DFT results

Compound  Space group  Case  expt.  Functional  Remark  Result
hexagonal Ti6CuTe2  No. 189  -  -  HSE06 hybrid DFT  -  volume 17.4 Å³ per atom
rhombohedral Ge6SnTe8  No. 148  2D slab, layer count 1  -  N12  -  ionization potential (IP) 4.73 eV
tetragonal MgTiIrPt(100) surface  No. 119  d_slab = 6.2 Å  -  rMS-RPBEl  -  D(E) averaged from about 0.2 eV below to about 0.2 eV above EF 0.696 states/eV per atom
orthorhombic Na4Ag2PSb  No. 38  substitutional Si impurity at the Sb site, substitution level 1/4  -  TM  doubtful: it includes the strain energy of another functional's geometry  substitutional energy 1.96 eV
trigonal ScIn3Al4N8  No. 156  substitutional Cd impurity at the Al site (site 2 of 4), x_Cd = 8.33%  -  BEEF-vdW  doubtful  total magnetic moment per cell 0.499 Bohr magnetons; maximum site-projected spin moment 0.069 Bohr magnetons
monoclinic Sc6BiSe3(010) surface  No. 11  d_slab = 5.8 Å  -  HSE06 hybrid DFT  -  work function Φ 3.30 eV
monoclinic yttrium digermanate (Y2Ge2O7)  No. 12  -  Y2Ge2O7 (P43212): volume = 13.01 Å³/atom (295 K, diffraction)  DFT (PBEsol)  -  volume 14.0 Å³ per atom
tetragonal Sc4Zr5(110) surface  No. 139  d_slab = 20.2 Å  -  HSE06 hybrid DFT  -  calculated energy gap 0.00 eV
Mg4In3Ga2  C2/m  -  -  HSE06 hybrid DFT  -  D(E) averaged from about 0.4 eV below to about 0.4 eV above EF 0.329 states/eV per atom
tetragonal Sc4SbTe3  No. 139  -  -  r2SCAN meta-GGA  -  calculated energy gap 0.00 eV
tetragonal AgHg2BSe4  No. 82  -  -  r2SCAN meta-GGA  -  unit-cell edge length a 5.812 Å; lattice parameter c 11.43 Å
ordered WSe0.5Te1.5  -  2D slab  -  DFT-LDA  doubtful  ionization potential (IP) 4.78 eV
tetragonal CaPdBN(100) surface  No. 129  d_slab = 16.8 Å  -  r²SCAN+SOC  -  calculated energy gap 0.00 eV
rhombohedral ordered Ta0.25Nb0.75S2  No. 160  -  -  optPBE-vdW  doubtful: the cells may differ in a second way, such as a distortion that only some of them made, so their differences needn't come from the stated change  D(E) averaged from about 0.4 eV below to about 0.4 eV above EF 0.677 states/eV per atom; formation energy referenced to the R3m phases of TaS2 and NbS2 -3.579 meV per atom
Na3Sr3Sb2Bi  -  (10-10) thin film, ~14 Å thick, indexed on the ordered crystal's axes, outermost Sr replaced by Eu  -  DFT (PBEsol)  -  net magnetization 0.78 μ_B/atom
tetragonal Ba2IrO4  No. 139  substitutional K impurity at the Ba site, substitution level 1/10  -  BEEF-vdW  -  D(E) averaged from about 0.4 eV below to about 0.4 eV above EF 0.522 states/eV per atom
monoclinic Mg2PdAu8(001) surface  No. 12  d_slab = 18.6 Å  -  HSE06 hybrid DFT  -  D(E) averaged from about 0.2 eV below to about 0.2 eV above EF 0.256 states/eV per atom
Cu2ZnGeTe4  I-4  Rh substituting for Cu (site 2 of 2), 1 in 8  -  SCAN+rVV10  -  calculated HOMO-LUMO gap 0.000 eV
PbFCl-type NdSF(100) surface  -  d_slab = 3.9 Å  -  HSE12  -  maximum site-projected spin moment 2.923 Bohr magnetons
monoclinic CsNaMgO2  No. 15  -  -  DFT-LDA  -  volume 15.9 Å³ per atom
monoclinic Pt2SSe2Te  No. 4  2D slab, layer count 1  -  HSE06 hybrid DFT  -  calculated minimum vertical band gap 2.492 eV; directional harmonic mean hole mass ⟨1/mh*⟩⁻¹ 0.693 m0
rubidium hexafluororuthenate(V) (RbRuF6)  -  (11-20) thin film, approx. thickness 8 Å, Br instead of the outermost F  -  HSE06 hybrid DFT  -  ionization potential (IP) 7.77 eV
tetragonal CeNi2As2(100) surface  No. 129  d_slab = 8.3 Å  -  DFT (PBEsol)  -  surface formation energy 1.16 J m-2
tetragonal SrSc4Ni5(110) surface  No. 123  d_slab = 9.0 Å  -  HSE12  -  D(E) averaged from about 0.2 eV below to about 0.2 eV above EF 0.453 states/eV per atom
VSn2  I4/mcm  -  -  HSE06 hybrid DFT  doubtful: it includes the strain energy of another functional's geometry  ΔHf -0.06 eV/atom
monoclinic BaP3  No. 12  -  -  PET-OMat-S (machine-learned potential)  -  volume 25.4 Å³ per atom
hexagonal YbHg2  No. 191  substitutional Ta impurity at the Yb site, substitution level 1/12  -  HSE12  doubtful  D(E) averaged from about 0.4 eV below to about 0.4 eV above EF 0.352 states/eV per atom
YHBrI  P63mc  -  -  PET-OMat-S+D3(BJ) (machine-learned potential)  -  volume 23.7 Å³ per atom
monoclinic Ti8N3O2(110) surface  No. 12  d_slab = 10.1 Å  -  DFT (PBEsol)  -  work function Φ 3.56 eV
Ti3Pd5  P4/mmm  Mg substituting for Pd (next to 5 Pd and 5 Ti), 1 in 20  -  PET-OMat-S (machine-learned potential)  -  substitutional energy 0.48 eV
orthorhombic CrIr2Rh  No. 40  substitutional Ru impurity at the Rh site, substitution level 1/8  -  r2SCAN meta-GGA  doubtful  unit-cell edge length a 4.306 Å; lattice parameter b 9.384 Å; lattice parameter c 5.409 Å; ⟨dNN⟩ (dopant site, 12-fold coordination) 2.675 Å; ΔV_atom/V_atom 0.005 %
hexagonal CaCu2Ge  No. 194  neutral Cu self-interstitial, 32-atom host supercell, chemical potentials taken from the elemental phases  -  HSE06 hybrid DFT  doubtful: it includes the strain energy of another functional's geometry  formation energy 0.35 eV